tetragonal yttrium copper phosphide YCu4P2 (P4_2/mnm, tetragonal), neutral Cu on the Y site (Cu_{Y}), 28-atom simulation cell; DFT-PBEsol; average DOS within approximately ±0.4 eV of the Fermi level 0.255 states/eV per atom
tetragonal TiIrCoAl intermetallic (P4mm, tetragonal), (110) surface, slab thickness = 10.6 Å; DFT-PBEsol; electron work function 4.6 eV
Pb2ZrTiO6 (R3m); r2SCAN+rVV10+SOC; computed widest band gap in the vicinity of the Fermi level 2.932 eV; computed HOMO-LUMO gap 2.932 eV
tetragonal potassium copper nickel fluoride K2CuNiF6 (I4/mmm, tetragonal); DFT-PBEsol; length of lattice vector a 5.613 Å; lattice parameter c 8.066 Å
cubic Pd7Au intermetallic (Fm-3m, cubic), Co-for-Pd substitution (Co_{Pd}) (next to 2 Au and 10 Pd), 14.3% Co doping; LDA (VWN) (remark: doubtful); spin polarization near the Fermi level -41.85 %; net magnetic moment of the simulation cell (spin only) 4.016 Bohr magnetons
trigonal Mg6Rh2Pd intermetallic (P-3m1, trigonal); DFT-r2SCAN; average DOS within approximately ±0.2 eV of the Fermi level 0.261 states/eV per atom
Cs2InCl5 (I4mm), neutral Cl vacancy (1-fold site), 32-atom cell, from the pure elements; DFT-r2SCAN; defect formation enthalpy ΔHf 2.9 eV
monoclinic Sc2Ge2Se5 (Cm, monoclinic); DFT-r2SCAN; computed bandgap 1.0 eV
MgPtAs (F-43m), neutral Mg-on-Pt antisite, 48-atom cell; DFT-PBEsol; average DOS within approximately ±0.4 eV of the Fermi level 0.402 states/eV per atom
orthorhombic Mg3LaY2Ir3 intermetallic (Amm2, orthorhombic); DFT-HSE06; average DOS within approximately ±0.2 eV of the Fermi level 0.427 states/eV per atom
tetragonal silver indium telluride AgInTe2 (I-42d, tetragonal); DFT (LDA); cell volume per atom 32 Å³ per atom; vs experiment: volume = 33.02 Å³/atom (diffraction)
InCrS3, Cl substituting for S (next to 1 Cr and 2 In) in a sheet, 1 in 12; DFT-HSE06 (remark: doubtful); computed widest band gap in the vicinity of the Fermi level 1.515 eV
rhombohedral Ca2MgZn3 intermetallic (R-3m, rhombohedral), neutral Ca on the Mg site (Ca_{Mg}), 24-atom simulation cell; HSEsol; average DOS within approximately ±0.4 eV of the Fermi level 0.485 states/eV per atom
rhombohedral potassium lanthanum sulfide KLaS2(11-20) surface (R-3m, rhombohedral), slab thickness = 4.2 Å; HSE12s; computed bandgap 3.8 eV; vs experiment: KLaS2 (R-3m): band gap = 3.82 eV (doped, band edge in photoluminescence excitation)
Na2Cu2ZrS4 (C2/m), (001) surface, 19.5 Å film; DFT-HSE06; ⟨dNN⟩ 2.459 Å; vertical distance between the film's topmost and bottommost nuclei 17.89 Å; minimum atomic pair distance r_min 2.269 Å
orthorhombic AgInS2; PET-MAD-S 1.6 (machine-learned potential); formation energy per atom -0.6 eV atom⁻¹